DFT results

Experiment gives Pt (Fm-3m) a bulk modulus of 278 GPa. We ran r²SCAN+rVV10 on platinum (Pt) and found that its bulk modulus B_0 is 286 GPa.
Measurements on NiSO4·H2O (C2/c) find a bulk modulus of 60 GPa (monoclinic kieserite type (alpha), high-pressure crystallography). When dwornikite (NiSO4·H2O) is calculated with LDA, Reuss's bound, as under hydrostatic pressure, the bulk modulus B_0 is 76 GPa.
In the lab, CuGaTe2 (I-42d) shows a bulk modulus of 44 GPa (chalcopyrite). We ran HSEsol on chalcopyrite copper gallium telluride (I-42d, #122) and found that its bulk modulus B_0 is 58 GPa.
When InVO4 (Cmcm) is measured, the bulk modulus is 69 GPa (powder, synchrotron X-ray diffraction in a diamond-anvil cell). We ran revTPSS on indium vanadate (InVO4) (Cmcm, #63) and found that its bulk modulus B_0 is 78 GPa.
When BaMn2P2 (I4/mmm) is calculated with AM05, the bulk modulus B_0 is 92 GPa.
When potassium lead chloride (KPb2Cl5) (P21/c, #14) is calculated with PBE+D3 (remark: it relaxed far from the starting structure), the bulk modulus B_0 is 26 GPa.
Experimentally, V (Im-3m) has a bulk modulus of 158 GPa. When body-centered cubic vanadium is calculated with GGA-PBEsol, the bulk modulus B_0 is 198 GPa.
As measured, RbBH4 (Fm-3m) has a bulk modulus of 14.5 GPa. When cubic rubidium borohydride (F-43m, #216) is calculated with revPBE, the bulk modulus B_0 is 9 GPa.
When Mg2Sn (Fm-3m) is measured, the bulk modulus is 41.3 GPa (Voigt average from measured stiffnesses). We ran rVV10 on antifluorite Mg2Sn (Fm-3m) and found that its bulk modulus B_0 is 39 GPa.
In the lab, ZnO (P63mc) shows a bulk modulus of 144 GPa (wurtzite (B4), ultrasonic pulse technique). We ran PBE0 on wurtzite ZnO (P63mc) and found that its bulk modulus B_0 is 146 GPa.
In experiments on ErVO4 (I41/amd), the bulk modulus is 134 GPa (single crystal, single-crystal XRD in helium). When ErVO4 (I41/amd) is calculated with HSE06+D3, the bulk modulus B_0 is 156 GPa.
Experimentally, Mo (Im-3m) has a bulk modulus of 267 GPa. When molybdenum (Mo) is calculated with LAK, the bulk modulus B_0 is 249 GPa.